| formula | symmetry | case | method | result | experimental value |
|---|---|---|---|---|---|
| Cs$_{2}$RuO$_{4}$ | Pnma | - | r2SCAN | volume 23 Å³ per atom | - |
| BaYF$_{5}$ | C2/c | - | HSE06 | calculated least direct gap 9.58 eV | - |
| La$_{2}$Zn$_{2}$Cl | R$\bar{3}$m | - | r2SCAN | density 6.01 g/cm³; energy above competing phases -9 meV/atom; cohesive energy 3.45 eV/atom; states at Fermi level 0.72 per eV per atom | - |
| Ca$_{5}$Ir$_{19}$P$_{12}$ | P$\bar{6}$2m | - | r2SCAN | volume 15 Å³ per atom | volume = 15.05 Å³/atom (diffraction) |
| Y$_{2}$AuS | Cmcm | - | PBEsol | bulk modulus 96 GPa | - |
| Tl2MnSnTe4 | I-42m | (321) surface | r²SCAN+rVV10 | surface energy 0.4 J/m² | - |
| Th$_{4}$NiGe$_{8}$ (111) | Pmm2 | no spin | r2SCAN | surface energy 1.1 J/m² | - |
| BaMg$_{3}$TiN$_{4}$ | P$\bar{1}$ | - | HSE06 | calculated band gap 2.7 eV | - |
| Y$_{2}$FeCo$_{2}$ | Immm | - | r2SCAN | calculated band gap 0.0 eV | - |
| RbSc$_{5}$Te$_{8}$ | C2/m | - | r2SCAN | net moment 0.0 μB per atom | - |
| Fe2Zn3 | I4/mmm | - | r2SCAN | density 7.96 g/cm³; energy above competing phases 16 meV/atom; cohesive energy 2.76 eV/atom; states at Fermi level 0.39 per eV per atom | - |
| Ca$_{2}$Pd$_{2}$Ge (011) | Fdd2 | - | r2SCAN | surface energy 1.0 J/m² | - |